{"compound": "BiCuO4", "space_group": "Cmmm, No. 65", "system": "under biaxial strain of -0.5% in the (001) plane", "method": "DFT-PBEsol", "volume [A^3/atom]": 11.6}
{"compound": "Ti2AlN", "space_group": "P63/mmc", "system": "-2% uniaxial strain along [1-100]", "method": "HISS", "volume [A^3/atom]": 12.6}
{"compound": "δ′-NbN", "space_group": "P63/mmc, No. 194", "system": "ε_[1-100] = +0.75%, uniaxial", "method": "DFT (r2SCAN)", "volume [A^3/atom]": 10.7, "measured": "unstrained NbN (P63/mmc): volume 10.55 Å³/atom (diffraction)"}
{"compound": "Pd3Ag", "space_group": "Pm-3m", "system": "-0.75% biaxial strain in the (001) plane", "method": "DFT (r2SCAN)", "volume [A^3/atom]": 15.4}
{"compound": "AuBrCl", "space_group": "P21/m, No. 11", "method": "vdW-DF-cx", "volume [A^3/atom]": 26.5}
{"compound": "PtTe2", "space_group": "I4/mmm", "method": "SCAN+rVV10", "volume [A^3/atom]": 26.1, "measured": "PtTe2 (P-3m1): volume 24.43 Å³/atom (diffraction)"}
{"compound": "Ca2Cu2NAs", "space_group": "P-6m2, No. 187", "method": "r2SCAN+D3(BJ)", "volume [A^3/atom]": 16.4}
{"compound": "YInSe3", "space_group": "R3m, No. 160", "method": "MACE-MPA-0+D3(BJ) (machine-learned potential)", "volume [A^3/atom]": 28.6}
{"compound": "LaOBr", "space_group": "P4/nmm, No. 129", "method": "PBEsol+U", "volume [A^3/atom]": 20.7, "measured": "volume 21.31 Å³/atom (diffraction)"}
{"compound": "TiSi3C4", "space_group": "P3m1, No. 156", "system": "at a pressure of 2.5 GPa", "method": "DFT (r2SCAN)", "volume [A^3/atom]": 10.9}
{"compound": "Ag5Sn", "space_group": "R32", "method": "MACE-MPA-0 (machine-learned potential)", "volume [A^3/atom]": 19.0}
{"compound": "Hf3Sc2Zn", "space_group": "P4/mmm", "method": "DFT (r2SCAN)", "volume [A^3/atom]": 21.4}